First-principles data

* hexagonal ScN (P6_3mc, hexagonal), same cell size and shape as InN: DFT (PBEsol) (remark: without LO-TO splitting) maximum zone-center phonon frequency (no LO-TO splitting) 520 1/cm [experimental value: ScN (Fm-3m): highest zone-centre phonon = 340.7 cm⁻¹ (film, spectroscopic ellipsometry)]
* tetragonal YIr2Si2 (I4/mmm, tetragonal), external pressure of 9 GPa: SevenNet-0 (machine-learned potential) (remark: without LO-TO splitting) maximum zone-center phonon frequency (no LO-TO splitting) 467 1/cm
* BaPbGe2O6 (P4/mmm): MACE-MPA-0 (machine-learned potential) (remark: without LO-TO splitting) maximum zone-center phonon frequency (no LO-TO splitting) 530 1/cm
* AgCu (P4/mmm): DFT (PBEsol) (remark: without LO-TO splitting) maximum zone-center phonon frequency (no LO-TO splitting) 213 1/cm
* YbH2 (Pnma), +2% uniaxial strain along [100]: DFT (PBEsol) (remark: without LO-TO splitting) maximum zone-center phonon frequency (no LO-TO splitting) 1228 1/cm
* cubic In4PN3 (P-43m, cubic): PET-OMat-S (machine-learned potential) (remark: without LO-TO splitting) maximum zone-center phonon frequency (no LO-TO splitting) 465 1/cm
* PtNiSi (F-43m): MACE-MPA-0 (machine-learned potential) (remark: without LO-TO splitting) maximum zone-center phonon frequency (no LO-TO splitting) 241 1/cm
* rhombohedral Ti2RuFeO6 (R3, rhombohedral): PET-OMat-S (machine-learned potential) (remark: without LO-TO splitting) maximum zone-center phonon frequency (no LO-TO splitting) 632 1/cm
* rhombohedral PbZnSeTe (R3m, rhombohedral): r2SCAN meta-GGA (remark: without LO-TO splitting) maximum zone-center phonon frequency (no LO-TO splitting) 183 1/cm
* tetragonal PbGe4S5 (I4/mmm, tetragonal): PET-MAD-S 1.6 (machine-learned potential) (remark: without LO-TO splitting) maximum zone-center phonon frequency (no LO-TO splitting) 312 1/cm
* orthorhombic HfZrN (Cmmm, orthorhombic), +2% uniaxial deformation along [010]: PET-OMat-S (machine-learned potential) (remark: without LO-TO splitting) maximum zone-center phonon frequency (no LO-TO splitting) 518 1/cm
* rock-salt TaC (Fm-3m, cubic): PET-MAD-S 1.6 (machine-learned potential) (remark: without LO-TO splitting) maximum zone-center phonon frequency (no LO-TO splitting) 513 1/cm
* cubic HfPtSi (F-43m, cubic): DFT (PBE) (remark: without LO-TO splitting) maximum zone-center phonon frequency (no LO-TO splitting) 252 1/cm
* tetragonal HgGa2S4 (P-42m, tetragonal): PET-OMAD-S+D3(BJ) (machine-learned potential) (remark: without LO-TO splitting) maximum zone-center phonon frequency (no LO-TO splitting) 340 1/cm
* cubic MgLu (Pm-3m, cubic): DFT-LDA (remark: without LO-TO splitting) maximum zone-center phonon frequency (no LO-TO splitting) 234 1/cm
* BaHF (F-43m): DFT (PBEsol) (remark: without LO-TO splitting) maximum zone-center phonon frequency (no LO-TO splitting) 746 1/cm